DFT results

compound, space group, system, expt., theory, remark, result
Cd₂CoMgO₄, No. 8, [001] axis strained uniaxially by -1.5%, -, HSEsol, -, magnetization M 0.00 μB/atom
BInN₃Sc, No. 12, -, -, GGA-PBE, doubtful: it includes the strain energy of another functional's geometry, E_form -0.28 eV per atom
MgO₈Pt₆Sr, No. 200, -, -, GGA-PBE, -, average volume per atom 12.5 Å³ per atom
calcium ruthenium trioxide, No. 140, -, -, r²SCAN, -, magnetization M 0.40 μB/atom
Al8P3As5, Pm, -2.4% uniaxial strain along [001], -, DFT-LDA, -, me* 0.31 m₀
EuF₇HfTl, No. 63, -, -, PBE+U, -, magnetization M 0.70 μB/atom
ordered W₀.₇₅Mo₀.₂₅Se₂, No. 187, lattice parameters set to W₃MoS₈ values, -, r2SCAN+rVV10, -, hole eff. mass (directional harmonic avg.) 0.854 m₀; polycrystalline shear modulus in the Voigt-Reuss-Hill approximation 70.67 GPa; E_VRH 174.8 GPa; C11 287.1 GPa; C12 67.44 GPa
MoN₆W₅, No. 187, -, -, GGA-PBEsol, -, electronic density of states near the Fermi level (within about 0.4 eV) 0.510 states/eV per atom
ordered Sn₀.₅Ge₀.₅Te, No. 166, -, -, HSE06@PBE, -, calculated energy gap 0.36 eV
ordered CdSe₀.₅Te₀.₅, No. 160, -, -, PET-MAD-S 1.6+D3(BJ) (machine-learned potential), without LO-TO splitting, highest Γ-point phonon frequency 173 1/cm
ScGaAl2N4, Cm, -, -, HSE, -, calculated Eg (direct) 4.561 eV
Cd3SeTe2, P3m1, at 1.5 GPa, -, bond-order (force field), -, wavenumber of the lowest-lying optical phonon at the Brillouin zone centre (negative if imaginary) 36.13 1/cm
Hg3NiF8, Cmcm, -, -, PBE+U, -, average volume per atom 15.8 Å³ per atom
Au2WS4, P-42m, -, -, GW (G0W0 from PBEsol), -, calculated energy gap 1.31 eV
S₄SnZr, No. 10, -, -, PET-MAD-S 1.6+D3(BJ) (machine-learned potential), -, polycrystalline shear modulus in the Voigt-Reuss-Hill approximation 21.67 GPa; E_VRH 53.98 GPa
Hg2Cd4Se5Te, P3m1, -, -, Stillinger-Weber (force field), without LO-TO splitting, highest Γ-point phonon frequency 254 1/cm
HfSnO4, I41/a, -, -, GGA-PBEsol, -, E − E(P4̄m2) -20.75 meV/atom
ordered Sn₀.₅Si₀.₅Se₂, No. 65, -, -, MACE-MPA-0 (machine-learned potential), -, wavenumber of the lowest-lying optical phonon at the Brillouin zone centre (negative if imaginary) -58.60 1/cm
NiPd₄Pt₃Si₈, No. 6, under an applied pressure of 6 GPa, -, DFT-LDA, -, lattice parameter along the a axis 5.442 Å; b 3.447 Å; c lattice constant 11.74 Å; crystal density 9.759 g/cm³; avg. NN distance rNN 2.372 Å; minimum first-shell distance around Ni 2.308 Å
BHf₆Sn₂, No. 189, -, -, PET-OMat-S (machine-learned potential), -, polycrystalline shear modulus in the Voigt-Reuss-Hill approximation 61.87 GPa; E_VRH 157.7 GPa; C11 193.6 GPa; C12 61.10 GPa; C13 96.10 GPa; C33 156.7 GPa
titanium(IV) oxide, No. 180, ε_biax = -1.5% in the (112̄0) plane, unstrained TiO2 (P42/mnm): volume 10.41 Å³/atom (diffraction), GGA-PBEsol, -, average volume per atom 19.5 Å³ per atom
stannic sulfide, -, "nanosheet, +0.8% uniaxial strain along the shortest lattice vector", -, GGA-PBE, -, electron affinity 5.31 eV
Ag₃InO₂, No. 166, under an applied pressure of 7.5 GPa, -, SevenNet-0 (machine-learned potential), -, average volume per atom 16.9 Å³ per atom
Al₂CCuGe, No. 156, -, -, GGA-PBE, -, crystal density 4.463 g/cm³; avg. NN distance rNN 2.197 Å; lattice parameter along the a axis 3.487 Å; c lattice constant 7.144 Å; average Cu-site bond length (9 nearest neighbors) 2.685 Å
orthorhombic magnesium silicon nitride, -, [100] axis strained uniaxially by +1%, -, GGA-PBE, -, hole eff. mass (directional harmonic avg.) 1.429 m₀; energy difference ΔE with respect to the unstrained lattice 0.787 meV/atom; uniaxial stress (tension positive) 2.435 GPa
Al₂Co₆Mn₃Sb, No. 164, -, -, GGA-PBE, -, electronic density of states near the Fermi level (within about 0.4 eV) 0.459 states/eV per atom; highest spin moment of any atom 2.935 μ_B
ordered Hf₀.₅Zr₀.₅, No. 187, ε_biax = +1.5% in the (0001) plane, -, PET-OMat-S (machine-learned potential), -, "energy difference ΔE with respect to the unstrained lattice 5.930 meV/atom; average in-plane normal stress (+ tensile, − compressive) 2.718 GPa"
GeLi₈O₆, No. 148, -, -, GGA-PBE, -, calculated energy gap 4.28 eV
W2SSe3, P3m1, -, -, GFN1-xTB (tight binding), -, average volume per atom 18.3 Å³ per atom
B₂NP, No. 115, "-2.4% (001) biaxial strain, out-of-plane dimension fixed", -, PBE+D3, -, me* 0.26 m₀
MgP₂S₆Sn, -, nanosheet, -, HSEsol, -, electron affinity 3.67 eV
CoF₅V, No. 15, -, -, PBE+U, -, lattice parameter along the a axis 8.664 Å; b 6.272 Å; c lattice constant 7.629 Å; cell angle beta (conventional cell) 116.3 deg